Formula & Space group & System & experiment & Method & Remark & Result \\
\hline
BeCN2 & I-4m2 & uniaxial [001] strain of +1% & - & LDA & - & mean atomic volume 9.1 Å3/atom \\
CaSbNO2 & Ima2 & - & - & MACE-MPA-0+D3(BJ) (machine-learned potential) & - & frequency of the lowest Γ-point optical mode (negative values denote imaginary frequencies) -162.9 cm-1 \\
BSi2As & I-42d & (001) biaxial strain, ε_∥ = +1.5%, ε_⊥ = 0 & - & PBE0 & - & calculated energy gap 1.30 eV \\
MgGeN2 & R-3m & - & - & PET-OMAD-S (machine-learned potential) & - & formation energy from the elements -0.52 eV atom⁻¹ \\
Fe9AlZn2 & P-3m1 & - & - & r2SCAN+rVV10 & - & mean atomic volume 12.0 Å3/atom \\
Zr6ScGa2C3 & C2/m & - & - & r2SCAN & - & frequency of the lowest Γ-point optical mode (negative values denote imaginary frequencies) -96.37 cm-1 \\
CdLuNO & Pmma & fixed MgLuNO cell & - & PBEsol & - & calculated energy gap 0.45 eV \\
NiGe & P4/nmm & - & - & r2SCAN & - & unit-cell parameter a 3.298 Å; unit-cell parameter c 4.768 Å; D_calc 8.409 g/cm^3; average distance from each atom to its closest neighbor 2.341 Å; shortest bond length from Ni to its first coordination sphere 2.341 Å; maximum first-shell bond length around nickel 2.775 Å \\
LaRu2BGe2 & P4/mmm & - & - & SOGGA & doubtful: the average over energy may be far from the value at the Fermi level itself, and can even change the other way & average DOS within approximately ±0.2 eV of the Fermi level 0.472 states/eV per atom \\
RbK2AgO2 & I4/mmm & - & - & HSE06 & - & mean atomic volume 23.5 Å3/atom \\
La2Ag3In & Cm & - & - & SG4 & - & average DOS within approximately ±0.2 eV of the Fermi level 0.720 states/eV per atom \\
CaLiSb & I4/mmm & - & - & PBEsol & - & bulk modulus K 37 GPa \\
ordered Sc0.75In0.25N & Pmmm & (010) biaxial strain, ε_∥ = +2.4%, ε_⊥ = 0 & - & PET-OMat-S+D3(BJ) (machine-learned potential) & - & frequency of the lowest Γ-point optical mode (negative values denote imaginary frequencies) 113.0 cm-1 \\
CuTaO3 & R-3 & - & - & PBEsol & without LO-TO splitting & highest-frequency Γ mode without LO–TO splitting 690 cm-1 \\
ScPdP & P-62m & - & - & PBEsol & - & mean atomic volume 15.4 Å3/atom \\
CrAl2ScN & P4/mmm & on the lattice of CrFe2ScN & - & LDA & - & net magnetization 0.00 μB per atom \\
CaThF6 & Fm-3m & - & - & HISS & - & mean atomic volume 22.7 Å3/atom \\
MoSi2C3 & Imm2 & - & - & LAK & doubtful: it includes the strain energy of another functional's geometry & formation energy from the elements 0.21 eV atom⁻¹ \\
K2AgSbO4 & I-4 & +2% (001) biaxial strain & - & r2SCAN+SOC & - & mean atomic volume 18.5 Å3/atom \\
ZrPb2 & Cmcm & - & - & HSE06 & - & formation energy from the elements -0.14 eV atom⁻¹ \\
BiSbGeO5 & Cm & uniaxial [001] strain of +2.4% & - & r2SCAN & - & maximum first-shell bond length around germanium 1.797 Å; average strain perpendicular to the loading direction -0.380 % \\
MoPtNi2 & I-4m2 & - & - & AM05 & - & mean atomic volume 12.6 Å3/atom \\
BaSrMgSb2 & Cmc21 & - & - & LDA & - & calculated energy gap 0.53 eV \\
CdO & F-43m & 3 GPa & CdO (Fm-3m) at ambient pressure: volume 12.95 Å³/atom (diffraction) & PBEsol & - & mean atomic volume 15.9 Å3/atom \\